Formula & Space group & Case & Theory & Remark & Result & measured \\
\hline
AlGaN2 & P-4m2 & - & DFT (PBEsol) & - & calculated E$_{gap}$ 2.71 eV & - \\
As2 B1 Ga1 & R$\bar{3}$m & - & DFT (r2SCAN) & - & crystal density 6.143 g/cm³; mean nearest-neighbour (NN) spacing 2.414 Å; unit-cell parameter a 3.366 Å; unit-cell edge length c 19.03 Å; ⟨d$_{NN}$⟩ (B site, 6-fold coordination) 2.305 Å & - \\
rhombohedral KNbO3 & R3m & at 4 GPa & optB88-vdW & - & mean atomic volume 12.9 Å³/atom & KNbO3 (P4mm) at ambient pressure: volume = 12.98 Å³/atom (diffraction) \\
InAlO3 & R3m & -1.5% biaxial strain in the (0001) plane & rev-vdW-DF2 & - & energy relative to the unstrained structure 6.022 meV per atom; ⟨σ$_{∥}$⟩ (tension positive) -5.593 GPa & - \\
delafossite CuScO$_{2}$ & R$\bar{3}$m & - & PET-OMat-S (machine-learned potential) & - & directionally averaged lattice thermal conductivity κ$_{L}$ at 300 K 22.90 W/(m·K); lattice thermal conductivity perpendicular to the c axis at 300 K 15.82 W/(m·K); lattice thermal conductivity in the c direction at 300 K 37.06 W/(m·K); κ$_{l}$,avg (300 K, no isotope scattering) 23.53 W/(m·K) & - \\
Al1 Na1 Si1 & P4/nmm & at 6 GPa & r2SCAN+rVV10 & - & calculated E$_{gap}$ 0.00 eV & Al1 Na1 Si1 (P4/nmm) at ambient pressure: band gap = 0 eV (a metal, no gap) \\
InAl2NAs2 & I-4m2 & - & DFT (PBE) & without LO-TO splitting & highest Γ-point phonon frequency 424 1/cm & - \\
C2 Nb1 Ti1 & R$\bar{3}$m & - & DFT (PBEsol) & - & mean atomic volume 10.5 Å³/atom & - \\